Calculated properties

Calculations on the (101) surface of UNiSb2 (space group P4/nmm) (7.7 Å film) with DFT-PBEsol yield a work function of 4.44 eV.
Calculations on the (11-20) surface plane of Sn3Cu2Au (space group R-3, no. 148) (10.9 Å film) with hybrid DFT (HSE06) yield a work function of 4.35 eV.
Calculations on the (1 1 0) surface plane of GaZnSc2 (space group Fm-3m, no. 225) (7.0 Å film) with N12 yield a work function of 3.65 eV.
Calculations on the (0 1 0) surface plane of InAuPd4 (space group C2/m, no. 12) (5.9 Å film) with DFT (r2SCAN) yield a work function of 4.79 eV.
With DFT-PBEsol, we obtain for the (110) surface of Zr5RhZn4 (space group P4/mmm) (4.7 Å film) a work function of 3.92 eV.
With DFT (LDA), we obtain for the (0 0 1) surface plane of CuAgSb (space group I4/mmm, no. 139) (12.6 Å film) a work function of 4.43 eV.
Calculations on the (1 0 0) surface plane of Y6CSe3S2 (space group C2/m, no. 12) (9.5 Å film) with DFT-PBEsol yield a work function of 3.45 eV.
With DFT (r2SCAN), we obtain for the (1 1 0) surface plane of IrTi3 (space group Fm-3m, no. 225) (11.0 Å film) a work function of 4.30 eV.
Calculations on a substitutional P impurity at the Sb site in a sheet of GeSbTe3 (1 in 8) with hybrid DFT (HSE06) yield a work function of 5.05 eV.
Calculations on the (10-10) surface plane of Ag6LaSr2 (space group P6/mmm, no. 191) (7.1 Å film) with hybrid DFT (HSE06) yield a work function of 3.22 eV.
Calculations on the (0 1 0) surface plane of PtNbGe (space group Pnma, no. 62) (9.8 Å film) with r2SCAN+SOC yield a work function of 4.58 eV.
With MGGAC, we obtain for the (1 0 0) surface plane of IrMgP (space group Pnma, no. 62) (12.7 Å film) a work function of 4.58 eV.
With DFT-PBEsol, we obtain for the (1 0 1) surface plane of Pd4RhY5 (space group P4/mmm, no. 123) (13.5 Å film) a work function of 3.53 eV.
With HISS, we obtain for the (110) surface of FePt4 (space group I4/m) (4.3 Å film) (remark: doubtful: the cells may be in different spin or electronic states, so their differences needn't come from the stated change) a work function of 5.12 eV.
Calculations on the (0 0 1) surface plane of tetragonal iron disilicide (15.3 Å film) with hybrid DFT (HSE06) yield a work function of 5.72 eV. Measurements on FeSi2 (Cmce) find a work function of 4.7 eV (film, ultraviolet photoelectron spectroscopy).
Calculations on the (1 0 0) surface plane of PdRhHf4 (space group Cmmm, no. 65) (4.6 Å film) with DFT (r2SCAN) yield a work function of 3.92 eV.